When a (1 0 0)-oriented lithium calcium orthosilicate surface [No. 121] (7.5 Å slab) is calculated with PBEsol, the ionisation energy is 6.94 eV. We ran PBE0+D4 on a (11-20)-oriented CuPt-ordered InGaSb2 surface [No. 160] (11.2 Å slab) and found that its electron affinity (EA) is 3.51 eV. When diantimony trisulfide [No. 166] is calculated with HSEsol, the calculated bandgap energy is 0.48 eV. Experimentally, Sb2S3 (orthorhombic stibnite, Pnma) has a band gap of 1.7 eV (single crystal, optical absorption). We ran PBEsol on a (11-20)-oriented Ti3Pt3Ge2Si surface [No. 156] (8.4 Å slab) (remark: doubtful: it includes the strain energy of another functional's geometry) and found that its surface energy σ is 2.27 J m⁻². We ran r2SCAN on an As-on-Ge substitution (next to 2 Si and 2 Sn) in SnSi3Ge4 [No. 25] (with 6.25% arsenic) and found that its unit-cell edge length a is 3.995 Å, its lattice constant b is 8.095 Å, its unit-cell parameter c is 5.680 Å, its mean distance between the dopant and its 4 nearest neighbours is 2.547 Å and its relative variation of the volume per atom is 0.146 %. We ran PBE0@PBE on SnGeO4 [No. 14] and found that its calculated bandgap energy is 3.16 eV. We ran PBE on a B-on-C substitution in Nb3AlCN3 [No. 25] (substituted fraction x = 1/4) and found that its substitution energy E_sub is 0.60 eV. We ran r2SCAN on the (110) surface of MnCoAl2 [P4/mmm] (7.9 Å film) and found that its magnetization M is 0.94 Bohr magnetons per atom. When a (11-20)-oriented ScAlP2 surface [No. 156] (4.0 Å slab) is calculated with PBEsol, the ionisation energy is 5.34 eV. We ran rev-vdW-DF2 on an ultrathin sheet of SnGeS2 [No. 26] (layer count 2) (remark: doubtful) and found that its ionisation energy is 4.49 eV. When a (100) surface slab of zinc monoxide (thickness of about 11 Å, with substitution of the outermost Zn by Mg) is calculated with PBEsol, the electron affinity (EA) is 3.89 eV. When Ag substituting for Pb (site 2 of 2) in Pb2HfTiO6 [R3m] (25% Ag) is calculated with PBE, the calculated maximum bandgap in the neighbourhood of the Fermi energy is 2.041 eV and the calculated occupied-unoccupied gap is 0.111 eV. We ran r2SCAN on a Ga-on-Ni substitution in MnNiF4 [No. 65] (substituted fraction x = 1/4) (remark: doubtful: it includes the strain energy of another functional's geometry) and found that its substitution energy E_sub is 0.25 eV. When a (100) surface slab of InGaO3 (thickness: approx. 13 Å, indexing: ordered cell, substitution: Gd for outermost In) is calculated with r2SCAN, the magnetization M is 0.70 Bohr magnetons per atom. We ran rev-vdW-DF2 on GeBi2Sb2Te7 [No. 156] and found that its single-crystal elastic constant C13 is 24.89 GPa, its single-crystal elastic constant C33 is 45.87 GPa and its single-crystal elastic constant C44 is 31.69 GPa. When Mn substituting for Si in SiGe [P-6m2] (1 in 18) is calculated with HSEsol, the total magnetic moment per cell is 3 μ_B and the largest local spin magnetic moment μ_spin is 3.805 μ_B.